Computed values

According to MS2, rock-salt BaTe has a lattice constant a of 7.034 Å. In experiments on it, a = 6.99 Å (powder, X-ray diffraction). At the LC-ωPBE level, Cs3Sb2Br9 in P-3m1 (on the r2SCAN+rVV10 structure) shows a computed least direct gap of 6.43 eV. In experiments on Cs3Sb2Br9 (P-3m1), the optical gap is 2.3 eV (powder). At the RPBE level, AlOCl in Pmmn (remark: it relaxed far from the starting structure) shows a volume of 18.5 Å³/atom. When it is measured, the volume is 16.71 Å³/atom (diffraction). According to PBE+U, orthorhombic CrOCl in Pmmn has a magnetic moment of 1.00 μB/atom. According to HSE06 with spin-orbit coupling, orthorhombic Na₂Ga₂GeS₆ in Fdd2 (using the r²SCAN-relaxed structure) has a computed band gap of 3.86 eV. When it is measured, the band gap is 3.29 eV (orthorhombic). At the B3LYP level, KNbO3 in Pm-3m shows a volume of 12.9 Å³/atom. As measured, KNbO3 (P4mm) has a volume of 12.98 Å³/atom (diffraction). At the vdW-DF-cx level, hexagonal Ti₂InC in P6₃/mmc shows an elastic constant C33 of 263 GPa, an elastic constant C44 of 93.4 GPa and an elastic constant C66 of 114 GPa. At the B3LYP level, tetragonal BaNd₂CuO₅ in P4/mbm (remark: of the electrons alone, at long wavelengths) shows a refractive index of 2.11 and a birefringence of 0.0474. At the revTPSS level, Ni3B in Pnma shows a lattice constant a of 5.122 Å, a lattice constant b of 6.524 Å and a lattice constant c of 4.320 Å. Experimentally, Ni3B (Pnma) has a = 5.222, b = 6.617, c = 4.392 Å (polycrystal, 293 K, Guinier powder X-ray diffraction, on the paper's own axes). According to B3LYP, trigonal Cr₂N in P-31m has a formation energy of -0.26 eV/atom. In the lab, it shows a formation enthalpy of -131.8 kJ/mol (298.15 K). At the rVV10 level, orthorhombic VIr shows a spin moment of V of 0.00 μB. According to AM05, eulytite-type Bi₄Ge₃O₁₂ has a bulk modulus of 49 GPa. At the vdW-DF2 level, C16 CuAl₂ shows a formation energy of -0.13 eV/atom. As measured, it has a formation enthalpy of -9.75 kcal/mol, or -0.141 eV/atom (298 K). At the B3LYP level, cubic double perovskite Ba₂ZnWO₆ shows a computed least direct gap of 4.88 eV. At the r2SCANh level, IrS2 in Pnma (on the r2SCAN structure) shows a computed band gap of 1.11 eV. As measured, IrS2 (Pnma) has an optical gap of 0.9 eV (298 K). According to rev-vdW-DF2, monoclinic CePO₄ in P2₁/c has a volume of 12.6 Å³/atom. Experimentally, it has a volume of 12.37 Å³/atom (diffraction). At the LDA level, rhombohedral K₃B₆O₁₀Cl in R3m shows a formation energy of -2.67 eV/atom. According to HSE, V2AlC MAX phase in P63/mmc has an isotropic shear modulus of 139 GPa, an isotropic Young's modulus of 337 GPa, an isotropic Poisson's ratio of 0.213, an elastic constant C11 of 364 GPa, an elastic constant C12 of 91.7 GPa and an elastic constant C13 of 126 GPa. In experiments on V2AlC (P63/mmc), the shear modulus is 116 GPa (polycrystal, ultrasonic speeds of sound), the Young's modulus is 277 GPa (polycrystal, sound velocity) and the Poisson's ratio is 0.2 (211 MAX phase). At the r2SCAN+rVV10 level, trirutile-type MgTa₂O₆ shows a volume of 11.3 Å³/atom. In the lab, it shows a volume of 11.38 Å³/atom (diffraction). At the r2SCAN0 level, orthorhombic KH₃Se₂O₆ in Pbcn shows a computed band gap of 7.46 eV. Experiment gives it an optical gap of 4.88 eV (single crystal, 293 K, optical absorption edge). According to r2SCAN+D3, cubic HoN in Fm-3m has a volume of 14.1 Å³/atom. As measured, it has a volume of 14.44 Å³/atom (diffraction). At the HLE17 level, 1T-PtS₂ in P-3m1 (structure from r2SCAN with the rVV10 vdW correction) shows a computed least direct gap of 1.06 eV. At the SCAN level, cubic NaClO₃ shows an isotropic shear modulus of 17.4 GPa, an isotropic Young's modulus of 44.3 GPa, an isotropic Poisson's ratio of 0.275, an elastic constant C11 of 64.2 GPa, an elastic constant C12 of 17.0 GPa and an elastic constant C13 of 17.0 GPa. Experiment gives it a shear modulus of 13.56 GPa (cubic, 298 K, Hill average of single-crystal constants, resonance), a Poisson's ratio of 0.271 (cubic, 298 K, Hill average of single-crystal constants, ultrasonic pulse), a C11 of 50.9 GPa (cubic, single crystal) and a C12 of 14.2 GPa (cubic, single crystal, 298 K). According to RPBE, orthorhombic BiO(IO₃) in Pca2₁ has a formation energy of -0.56 eV/atom. According to optB86b-vdW, C15 NbCr2 in Fd-3m has a bulk modulus of 238 GPa. When it is measured, the bulk modulus is 229.4 GPa (experiment quoted from Chu et al. 1995). At the optB88-vdW level, cubic ThRh₃ in Pm-3m shows a volume of 17.7 Å³/atom. Experimentally, it has a volume of 18.17 Å³/atom (diffraction). According to GGA-PBEsol, calcite-type FeBO₃ has a lattice constant a of 4.610 Å and a lattice constant c of 14.352 Å. Experiment gives it a = 4.626, c = 14.496 Å (calcite structure). At the MS2 level, RbCu2VS4 in Ama2 shows a volume of 22.9 Å³/atom. Measurements on it find a volume of 22.71 Å³/atom (293 K, diffraction). According to HSEsol, AlB2-type TaB₂ has a lattice constant a of 3.081 Å and a lattice constant c of 3.263 Å. In the lab, it shows a = 3.088 Å (AlB2 type, X-ray diffraction). At the B3LYP level, defect chalcopyrite HgGa2Se4 in I-4 (on the r2SCAN+rVV10 structure) shows a computed band gap of 2.14 eV. In the lab, it shows a band gap of 1.95 eV. According to HSE, CsCl-type MgAg has a formation energy of -0.23 eV/atom. In the lab, it shows a formation enthalpy of -37.6 kJ/mol (B2). At the r²SCAN level, rock-salt HfN in Fm-3m shows an elastic constant C33 of 610 GPa, an elastic constant C44 of 125 GPa and an elastic constant C66 of 125 GPa. As measured, HfN (Fm-3m) has a C44 of 150 GPa (295 K, neutron scattering).